DFT results

formula; space group; case; measured; theory; remark; result
ZrSnTe4; -; sheet, -1% biaxial strain in its plane; -; PBEsol; -; computed E_gap 0.00 eV
TaNbCN; P3m1; -; -; PBEsol; -; "electronic DOS in a window of about ±0.2 eV centered on the Fermi energy 0.506 states/eV per atom; mean Fermi velocity ⟨vF⟩ 3.740 10⁵ m/s"
RuGe; Pm3̄m; +2.4% strain applied along the [001] axis; -; PET-OMat-S (machine-learned potential); -; atomic volume 14.2 A^3/atom
Pb₂Zn₂Se₃Te; Pm; -; -; HSE06; -; computed direct gap Eg,dir 1.673 eV
TiCrSb₂; P3̄m1; -; -; PBEsol; -; "mean Fermi velocity ⟨vF⟩ 2.315 10⁵ m/s; largest on-site spin moment 2.421 Bohr magnetons"
In4Se3S; P3m1; -; -; r2SCAN+D4; -; computed E_gap 0.94 eV
Hf₂SiRuN₄; Pmmm; -; -; PET-OMat-S (machine-learned potential); -; enthalpy of formation -0.83 eV per atom
Ta; Im3̄m; -; volume 18.06 Å³/atom (diffraction); EAM (force field); -; atomic volume 18.0 A^3/atom
Na₂As₂SnS₆; P3̄; -; -; PBEsol; -; "D_calc 3.432 g/cm^3; mean nearest-neighbour (NN) spacing 2.432 Å; lattice parameter a 6.534 Å; c-axis length 6.633 Å; mean Na-site bond distance (CN = 7) 2.974 Å"
AuAlSe₂; P3̄m1; -; -; MACE-MPA-0 (machine-learned potential); -; atomic volume 20.7 A^3/atom
TaNbN₂; Cm; -; -; LDA; -; electronic DOS in a window of about ±0.4 eV centered on the Fermi energy 0.098 states/eV per atom
NbMoCN; R3m; -3% biaxial strain in the (0001) plane; -; WC; -; computed E_gap 0.00 eV
InGa₃Al₂N₆; Cm; -; -; RPBE; doubtful: it includes the strain energy of another functional's geometry; enthalpy of formation -0.60 eV per atom
MgZnO₂; P4̄m2; biaxial ε∥ = -0.75%, (001) plane; Mg0.5Zn0.5O (alloy): band gap 4.5 eV (film, metastable solid solution); GW (G0W0 from PBE); -; computed E_gap 3.60 eV
Mo₂ZrTiN₄; Pmm2; -; -; PET-OMat-S (machine-learned potential); -; atomic volume 10.5 A^3/atom
trigonal LiNbO₃; -; +1.2% strain applied along the [0001] axis; unstrained LiNbO3 (R3c): optical gap 3.78 eV (single crystal, indirect, non-reduced crystal, optical absorption); PBE; -; computed E_gap 3.51 eV